{"formula": "Cs₃OCl", "sg": "Pnma", "xc": "r2SCAN+rVV10", "atomic volume [Å^3/atom]": 33.2, "measured": "volume 34.30 Å³/atom (diffraction)"}
{"formula": "AmFeC₂", "sg": "Amm2", "xc": "r2SCAN", "atomic volume [Å^3/atom]": 13.1}